First-principles data

orthorhombic HfZrSe₄ (Pmmn, orthorhombic)
functional: PBE
density: 6.735 g/cm^3
average nearest-neighbour interatomic distance: 2.685 Å
a: 4.629 Å
b lattice parameter: 4.630 Å
c: 13.47 Å
mean bond length between the Se site and its 2 nearest neighbours: 2.686 Å

hexagonal WVAs₂Cl₂ (P6̄m2, hexagonal), at 2 GPa
functional: PBE+D3(BJ)
volumetric strain: -3.027 %

ZrO2 (Fm-3m), on the lattice of CeO2
functional: PET-OMat-S (machine-learned potential)
remark: without LO-TO splitting
maximum zone-center phonon frequency (no LO-TO splitting): 399 cm-1
lab value: unstrained ZrO2 (monoclinic, P21/c): highest zone-centre phonon = 757 cm⁻¹ (highest Raman-active mode, Raman spectroscopy)

rhombohedral CdZnSeTe (R3m, rhombohedral)
functional: HSE06@PBE
computed E_g (direct): 1.464 eV

hexagonal VAs (P6₃/mmc, hexagonal)
functional: r2SCAN
computed VBM–CBM gap: 0.0 eV
lab value: VAs (Pnma): band gap = 0 eV (metallic, no gap)

hexagonal SiGe (P6₃/mmc, hexagonal)
functional: PBE
cell volume per atom: 18 Å3/atom

rhombohedral CuScO₂
functional: PET-MAD-S 1.6 (machine-learned potential)
bulk modulus B: 145 GPa

diopside (CaMgSi2O6) (C2/c)
functional: PBE+D3(BJ)
average electron effective mass: 0.44 m_0

β-NbRu
functional: r²SCAN+SOC
remark: doubtful: the cell is unstable against strain in DFT
elastic stiffness constant C11: 133.6 GPa
elastic stiffness constant C12: 305.3 GPa
elastic stiffness constant C44: 71.84 GPa

orthorhombic WP₂
functional: MACE-MPA-0 (machine-learned potential)
cell volume per atom: 15 Å3/atom
lab value: volume = 14.64 Å³/atom (diffraction)

monoclinic Li₂TaNbO₆ (C2, monoclinic), under uniaxial strain of +1% in the [001] direction, other dimensions fixed
functional: SevenNet-l3i5 (machine-learned potential)
strain energy E_s: 0.376 meV/atom
uniaxial normal stress (compression negative): 0.934 GPa

tetragonal ThSb₂ (P4/nmm, tetragonal)
functional: r2SCAN
average DOS within approximately ±0.2 eV of the Fermi level: 0.362 states/eV per atom
shear modulus (VRH average): 34.58 GPa
isotropic Young's modulus in the Voigt–Reuss–Hill (VRH) scheme: 90.30 GPa
elastic stiffness constant C11: 130.2 GPa
elastic stiffness constant C12: 67.32 GPa
elastic stiffness constant C13: 48.93 GPa